## cubic SrCaAuSb (space group #216)
MACE-MPA-0 (machine-learned potential) results
average volume per atom: 29.0 Å³/atom

## monoclinic Mg$_{4}$TaNbN$_{6}$ (space group #8)
PBEsol results
average volume per atom: 13.1 Å³/atom

## orthorhombic ScZr$_{2}$N$_{3}$ (space group #71)
PET-MAD-S 1.6 (machine-learned potential) results
average volume per atom: 11.8 Å³/atom

## tetragonal Ti$_{2}$Rh (space group #139)
LAK results
average volume per atom: 15.9 Å³/atom

## cubic TiAgIn (space group #216)
r2SCAN results
average volume per atom: 20.8 Å³/atom

## trigonal ZnHg$_{5}$Se$_{4}$Te$_{2}$ (space group #156)
PBEsol+D3 results
average volume per atom: 28.3 Å³/atom

## Sn2Zn3O5 (space group R3m)
PBEsol results
average volume per atom: 14.0 Å³/atom

## Al5P3O3 (space group Pmm2)
r2SCAN results
average volume per atom: 17.9 Å³/atom

## monoclinic ordered ZnS$_{0.8}$Se$_{0.2}$ (space group #8)
HSE06 results
average volume per atom: 20.6 Å³/atom

## tetragonal Ti$_{4}$IrAu (space group #123)
MACE-MPA-0 (machine-learned potential) results
average volume per atom: 16.2 Å³/atom

## rhombohedral H$_{3}$SBr (space group #160), -3% axial strain in the [1$\bar{1}$00] direction
BEEF-vdW results
remark: doubtful: it relaxed to a cell whose proportions differ from the given one's by over 8%
average volume per atom: 18.2 Å³/atom

## KAg3TiSe4 (space group P-43m)
r²SCAN+D3(BJ)-ATM results
average volume per atom: 28.5 Å³/atom

## GeSi5 (space group P3m1)
SCAN+rVV10 results
average volume per atom: 20.3 Å³/atom

## trigonal Li$_{2}$BaCaP$_{2}$ (space group #164)
PBEsol results
average volume per atom: 21.6 Å³/atom

## Bi2Sb2SeSTe4 (space group P2/m)
HSE06+D3(BJ) results
average volume per atom: 29.1 Å³/atom

## rhombohedral YSc$_{2}$AlN$_{4}$ (space group #166), external pressure of 6 GPa
HSE06 results
average volume per atom: 11.0 Å³/atom

## cubic HfPd$_{3}$ (space group #221)
HSE06 results
average volume per atom: 15.8 Å³/atom
expt.: HfPd3 (P63/mmc): volume = 15.57 Å³/atom (diffraction)

## face-centered cubic strontium
PBEsol results
average volume per atom: 51.9 Å³/atom
expt.: volume = 56.32 Å³/atom (diffraction)

## cubic NaTaF$_{6}$ (sodium hexafluorotantalate) (space group #225)
r2SCAN results
average volume per atom: 18.0 Å³/atom

## hexagonal yttrium oxysulfide
LAK results
average volume per atom: 16.9 Å³/atom

## rhombohedral Pb$_{5}$S$_{2}$Se$_{2}$Te (space group #160)
PBEsol results
average volume per atom: 28.2 Å³/atom

## tetragonal CuAu$_{2}$AsTe$_{4}$ (space group #121)
PBEsol results
average volume per atom: 28.6 Å³/atom

## trigonal RuCoPbO$_{6}$ (space group #149), external pressure of 2 GPa
HSEsol results
remark: doubtful
average volume per atom: 10.6 Å³/atom

## RbGaF4 (space group P4/mmm)
PBEsol results
remark: doubtful: two programs disagree under PBEsol
average volume per atom: 15.9 Å³/atom

## tetragonal MgAg$_{6}$Al (space group #123)
rev-vdW-DF2 results
average volume per atom: 17.0 Å³/atom

## cubic InRhPdZn (space group #216)
PET-OMAD-S (machine-learned potential) results
average volume per atom: 15.0 Å³/atom

## cubic PdO$_{2}$ (palladium dioxide) (space group #205)
PBEsol results
average volume per atom: 10.9 Å³/atom

## trigonal CaInGe (space group #156)
PBEsol results
average volume per atom: 25.0 Å³/atom

## YbNi2Si2 (space group I4/mmm)
MACE-MPA-0 (machine-learned potential) results
average volume per atom: 15.2 Å³/atom

## HfPt4Se9Te (space group P3m1), +0.8% biaxial strain in the (0001) plane
HSE06+D3(BJ) results
average volume per atom: 20.6 Å³/atom

## orthorhombic AuAg$_{4}$ (space group #71)
optB88-vdW results
average volume per atom: 17.7 Å³/atom

## cubic Pt$_{2}$Si (diplatinum silicide) (space group #225)
PBEsol results
average volume per atom: 15.2 Å³/atom
expt.: Pt2Si (I4/mmm): volume = 15.49 Å³/atom (diffraction)